DFT results

NaYI4 (space group P2/m) by an estimate of Ce³⁺'s light (r²SCAN+U ΔSCF and a learned potential's force constants) → predicted Stokes shift ΔS of the Ce³⁺ activator 0.17 eV, predicted full width at half maximum of each of the two Ce³⁺ emission sub-bands at 300 K 156 meV